DFT results

orthorhombic BaSiOTeSe (#33) / HSE06+D3 / computed band gap 2.89 eV
tetragonal Ba₂La₂Ag₃O₈ (#139) / r²SCAN / volume 16.0 Å³/atom
tetragonal Ta₄PtSi (#124) / GGA-PBE / density 15.36 g/cm³ / energy above competing phases 61 meV/atom / cohesive energy 7.58 eV/atom / states at Fermi level 0.94 per eV per atom
orthorhombic Li₂GeO₃ (#36), compare: structure / RPBE / volume in RPBE 11.50 Å³ per atom / formation energy in RPBE -1.846 eV per atom [lab value: volume = 10.66 Å³/atom (diffraction)]
tetragonal K₂Nb₂O₅S (#99) / r²SCAN+rVV10 / volume 15.8 Å³/atom
trigonal MnReCl₆ (#149) / r²SCAN+U / computed least direct gap 1.95 eV
MnMo2O8 (P-1) / r²SCAN+U / density 5.08 g/cm³
L12 Ni₃Ga / r²SCAN / largest atomic moment 0.38 μB / magnetisation 0.25 T / size of the spin polarisation at Fermi level 59 % / lead of parallel spins over the best other order 29 meV per magnetic atom [lab value: Ni3Ga (Pm-3m): saturation moment per atom = 0.122 μB (doped with 1 at.% Fe; printed per Fe atom, magnetization)]
tetragonal MgRu (#123) / r²SCAN / formation energy 0.16 eV/atom
orthorhombic MnCl₂ (#58), transition: Néel / r²SCAN+U+rVV10 fit to orders / Curie-Weiss temperature by the fit to orders -127 K / magnon bandwidth by the fit to orders 16 meV / magnon speed by the fit to orders 6.0 km/s [lab value: MnCl2 (R-3m): Curie-Weiss temperature = 3.1 K (fit to data above 0 C, magnetic susceptibility)]
cubic TlNiCl₃ (#221), transition: Néel / r²SCAN+U fit to orders, Monte Carlo / Néel temperature by the fit to orders 337 K [lab value: TlNiCl3 (P63/mmc): Néel temperature = 13 K (magnetic susceptibility)]
hexagonal TbPdSb (#186) / GGA-PBE (remark: 4f levels left out) / computed band gap 0.00 eV
orthorhombic MnU₂N₃ (#71) / r²SCAN / computed band gap 0.00 eV
L10 NiCu (P4/mmm) / GGA-PBEsol / density 9.42 g/cm³ / states at Fermi level 1.08 per eV per atom
Li7NiN2 (R-3m) / r²SCAN / formation energy -0.32 eV/atom
tetragonal SrLaRu₄As₄ (#123) / r²SCAN / shear modulus 43 GPa / Young's modulus 111 GPa
monoclinic NaSbTeSe (#6) / r²SCAN / computed band gap 0.33 eV
hexagonal YSb (#194), NM calculation / GGA-PBE / density 5.68 g/cm³ / cohesive energy 4.55 eV/atom / states at Fermi level 0.16 per eV per atom [lab value: YSb (Fm-3m): cohesive energy = 911 kJ/mol, or 4.72 eV per atom (heats of formation); YSb (cubic, Fm-3m): density = 5.97 g/cm³]
hexagonal Nb₅Si₃ / GGA-PBE / volume 16.4 Å³/atom [lab value: Nb5Si3 (I4/mcm): volume = 15.91 Å³/atom (diffraction)]
rhombohedral Cs₃(B₁₂H₁₂)Br (#166) / r²SCAN / computed least direct gap 5.40 eV
TaNSe (P213) / r²SCANh / computed least direct gap 2.71 eV / density 10.01 g/cm³ / energy above competing phases 122 meV/atom
1T-LiTiS₂ (#164) / GGA-PBE / formation energy -1.45 eV/atom
MnPdF4 (I41md) / r²SCAN+U / volume 13.6 Å³/atom
trigonal La₂LuCl₉ (#150) / HSE06 / volume 41.0 Å³/atom